Within DFT-r2SCAN, Be₂Ni₂Ca₃P₄ (P3̄m1, trigonal) is found to have a volume of 17.0 Å³/atom.

BaCs₄Cl₆ (R3̄c, rhombohedral) was studied in r2SCAN+rVV10, where its calculated least direct gap equals 5.60 eV.

Within DFT-r2SCAN, Na2Ba2SnO5 (P-4m2) is found to have a density of 5.34 g/cm³ and a cohesive energy of 4.50 eV/atom.

LiV2CrH6 (C2/m) was studied in DFT-r2SCAN, where its net magnetic moment equals 0.00 μB/atom.

SnZn₃Cs₂As₄ (Ibam, orthorhombic) was studied in r2SCAN+rVV10, where its net magnetic moment equals 0.00 μB/atom.

Within rev-vdW-DF2, Sn₂LiP₂ (R3̄m, rhombohedral) is found to have a barrier to sliding of 17.81 meV/Å² and a barrier to sliding, at the harder gap if there are two of 17.81 meV/Å².

iron(III) phosphate (I4̄, tetragonal) (start: r²SCAN) was studied in G₀W₀@r2SCAN, where its band gap by G0W0 from r2SCAN equals 5.08 eV, its least direct gap within one spin by G0W0 from r2SCAN equals 5.13 eV, its splitting of the conduction edge between the spins by G0W0 from r2SCAN equals 0.00 eV and its splitting of the valence edge between the spins by G0W0 from r2SCAN equals 0.00 eV.

Within DFT-r2SCAN, Co₈Ta₄Hf₇ (I4/mmm, tetragonal) is found to have a density of 13.25 g/cm³, an energy above competing phases of 16 meV/atom, a cohesive energy of 6.33 eV/atom and a states at Fermi level of 0.45 per eV per atom.

SnMn₂Li₃As (P4mm, tetragonal) was studied in DFT-r2SCAN, where its density equals 4.34 g/cm³ and its cohesive energy equals 2.95 eV/atom.

Within r2SCAN+rVV10, HgTl₂Te₄ (I4̄2d, tetragonal) (spin-restricted) is found to have a calculated band gap of 0.69 eV.

Within r2SCAN+U, TiKF₅ (Imma, orthorhombic) is found to have a net magnetic moment of 0.00 μB/atom.

Within DFT-HSE06, diindium tritelluride (C2/m, monoclinic) is found to have a calculated band gap of 1.07 eV. Measurements on In2Te3 (F-43m) find a band gap of 1.0 eV (298 K).

Within r2SCAN linear response, Monte Carlo, RuCoFeGe (F4̄3m, cubic) (transition: Curie) is found to have a Curie temperature by linear response of 1213 K.

Within DFT-HSE06, PtPb₂TeO₆ (R3, rhombohedral) is found to have a calculated least direct gap of 0.90 eV.

InCa₄Br₂Cl (Cmmm, orthorhombic) was studied in r2SCAN+rVV10, where its density equals 3.37 g/cm³, its cohesive energy equals 3.34 eV/atom and its states at Fermi level equals 0.437 per eV per atom.

V₃Zr₂N₃ (C2, monoclinic) was studied in DFT-PBE, where its net magnetic moment equals 0.00 μB/atom.

BaB₂O₂F₄ (C2, monoclinic) was studied in DFT-PBE, where its volume equals 14.9 Å³/atom.

PdCr2O4 (P-1) was studied in DFT-r2SCAN, where its net magnetic moment equals 0.00 μB/atom.

Within an optimally tuned hybrid with spin-orbit coupling, Al₂SrTe₄ (I422, tetragonal) is found to have a calculated band gap of 2.40 eV.

Cd₂Rb₁₀O₇ (R3̄, rhombohedral) was studied in DFT-r2SCAN, where its formation energy equals -1.10 eV/atom.

YPdTl (P-62m) was studied in DFT-PBE, where its volume equals 22.6 Å³/atom. In the lab, it shows a volume of 21.67 Å³/atom (diffraction).

Within DFT-HSE06, TiKCl₃ (P6₃/mmc, hexagonal) is found to have a calculated band gap of 2.36 eV.

cesium chromium trichloride (C2/c, monoclinic) was studied in r2SCAN+rVV10, where its largest atomic moment equals 3.37 μB, its magnetisation equals 0.00 T and its lead of parallel spins over the best other order equals -57 meV per magnetic atom. Experiment gives CsCrCl3 (phase not stated) an ordered moment of 3.2 μB (for Cr, neutron diffraction).

Within r2SCAN+U, iron sesquioxide (Cmc2₁, orthorhombic) is found to have a formation energy of -1.66 eV/atom. In the lab, Fe2O3 (hematite, R-3c) shows a formation enthalpy of -196.5 kcal/mol (298 K).

Pd4AuIn6 (P4/mmm) was studied in DFT-PBE, where its volume equals 19.9 Å³/atom.

Within DFT-r2SCAN, Co₃TaSi₂ (P6/mmm, hexagonal) is found to have a density of 9.60 g/cm³, an energy above competing phases of 185 meV/atom, a cohesive energy of 5.57 eV/atom and a states at Fermi level of 0.62 per eV per atom.

thallium bismuth telluride (P6₃/mmc, hexagonal) was studied in DFT-HSE06, where its calculated least direct gap equals 0.95 eV.

SnPdI₆ (R3, rhombohedral) was studied in r2SCAN+rVV10, where its density equals 5.59 g/cm³, its energy above competing phases equals 86 meV/atom and its cohesive energy equals 2.35 eV/atom.

Within HSEsol, Cu₂BiTeBr₃ (P3m1, trigonal) is found to have a calculated band gap of 0.86 eV.

Within DFT-r2SCAN, Pt₂NaSe₃ (R3̄m, rhombohedral) is found to have a net magnetic moment of 0.00 μB/atom.

Within r2SCAN+rVV10, Hg₃GeO₂F₆ (P3̄m1, trigonal) is found to have a formation energy of -1.76 eV/atom.

Within DFT-r2SCAN, Cr₂LiO₄ (P2₁/c, monoclinic) is found to have a largest atomic moment of 2.04 μB, a magnetisation of 0.00 T, a size of the spin polarisation at Fermi level of 0.0 % and a lead of parallel spins over the best other order of -6 meV per magnetic atom.